With r²SCANh, we obtain for ordered Mg₀.₂Cd₀.₄Hg₀.₄Te (No. 119) (-1% uniaxial strain along [001]) a computed Eg^dir of 1.058 eV.
Calculations on RaCaScSbO₆ (No. 216) with LAK yield a computed energy gap of 4.46 eV.
Calculations on Ga4AlBN6 (R3) with PBEsol yield an elastic modulus C13 of 103.8 GPa, an elastic modulus C33 of 410.4 GPa, an elastic modulus C44 of 111.8 GPa, a Poisson's ratio (Voigt–Reuss–Hill average) of 0.250, a Vickers hardness HV from an empirical formula of 18.96 GPa and an aggregate compressional wave velocity VP of 8.305 km/s.
Calculations on V₃NiS₆ (No. 148) with PBEsol yield a total magnetic moment per atom of 0.10 μB/atom.
With PBEsol, we obtain for Ti₄Nb₄Ta₄CoCu₃ (No. 215) a density of states within about 0.4 eV of the Fermi energy of 0.979 states/eV per atom, a spin polarization near EF of -2.70 % and a largest atomic spin magnetic moment of 0.892 μB.
With r2SCAN, we obtain for Cs₂RbAgF₆ (No. 225) (remark: doubtful: a missing or small moment may come from starting with too little spin, or none) a density of states within about 0.2 eV of the Fermi energy of 0.998 states/eV per atom.
Calculations on RbLiCuAs (P21/m) (+3% biaxial strain in the (001) plane, other dimensions held) with HSE06 yield a computed Eg^dir of 1.719 eV, an energy difference ΔE with respect to the unstrained lattice of 8.867 meV per atom and a ⟨σ∥⟩ (tension positive) of 1.696 GPa.
With PBEsol, we obtain for AgAlGeS₄ (No. 82) (-2% uniaxial strain along [001]) a unit-cell parameter a of 5.647 Å, a c-axis lattice parameter of 9.615 Å, a density ρ of 3.636 g/cm³, an average nearest-neighbor distance of 2.280 Å, a distance from sulfur to the closest atom in its first coordination shell of 2.238 Å and a longest S bond length in the first coordination shell of 2.498 Å.
With PET-OMat-S (machine-learned potential), we obtain for Mn₅Al₂C₃ (No. 166) a VRH shear modulus G of 91.42 GPa, a Hill-averaged Young's modulus of 231.4 GPa, an elastic modulus C11 of 297.1 GPa, an elastic modulus C12 of 114.7 GPa, an elastic modulus C13 of 94.62 GPa and an elastic modulus C33 of 279.4 GPa.
Calculations on ordered Hf₀.₅Zr₀.₅TiCrRu (No. 115) with PBEsol yield a bulk elastic modulus of 172 GPa.
Calculations on TiNbPt14 (P-1) with HSE12s yield a density of states within about 0.4 eV of the Fermi energy of 0.589 states/eV per atom.
With optB88-vdW, we obtain for Ag₃AsSe₃ (No. 161) (remark: doubtful: it includes the strain energy of another functional's geometry) a formation energy per atom of -0.07 eV/atom. In the lab, it shows a formation enthalpy of -102 kJ/mol (at 298 K, by electromotive force measurements).
Calculations on RbK₄CuBi₂ (No. 166) with r2SCAN yield an elastic modulus C13 of 4.33 GPa, an elastic modulus C33 of 39.28 GPa, an elastic modulus C44 of 0.69 GPa and a Poisson's ratio (Voigt–Reuss–Hill average) of 0.372.
With r2SCAN, we obtain for In₃Ga₄SbAs₆ (No. 160) a formation energy per atom of -0.37 eV/atom.
Calculations on HfW₂AlC₂ (No. 194) with PET-OMat-S (machine-learned potential) yield a min. optical phonon freq. at Γ (imag. as negative) of 48.95 cm^-1.
With rVV10, we obtain for C₂₆H₁₆ (No. 2) (at 2 GPa) (remark: doubtful: the cell isn't fully relaxed) a min. optical phonon freq. at Γ (imag. as negative) of 59.33 cm^-1.
Calculations on NbPtS₂Se₂ (No. 8) with r²SCAN+D3(BJ) yield a density of states within about 0.2 eV of the Fermi energy of 0.553 states/eV per atom.
Calculations on PdCu₂Si (No. 123) with RPA@r²SCAN yield a total-energy difference E − E_I4/mmm of 17.25 meV per atom.
Calculations on MnFe (No. 123) with TM (remark: doubtful) yield an atomic volume of 10.2 Å³ per atom.
With r2SCAN, we obtain for VFe2B4 (Immm) a density of states within about 0.2 eV of the Fermi energy of 0.484 states/eV per atom, a spin polarization near EF of -56.71 % and a largest atomic spin magnetic moment of 1.577 μB.
With r²SCAN+rVV10, we obtain for Ti₅Ni₄Pt (No. 123) an atomic volume of 13.6 Å³ per atom.
Calculations on Na₂ZrSeO₆ (No. 148) (+1% biaxial strain in the (0001) plane) with PET-OMat-S (machine-learned potential) yield an energy difference ΔE with respect to the unstrained lattice of 1.931 meV per atom and a ⟨σ∥⟩ (tension positive) of 2.704 GPa.
With PBEsol, we obtain for HfTiTa2Si4 (Pmmm) (on the lattice of HfTiV2Si4) a density of states within about 0.2 eV of the Fermi energy of 0.469 states/eV per atom.
Calculations on TaVSi₆C₈ (No. 6) (+1.5% uniaxial strain along [100]) with r2SCAN yield an atomic volume of 11.1 Å³ per atom.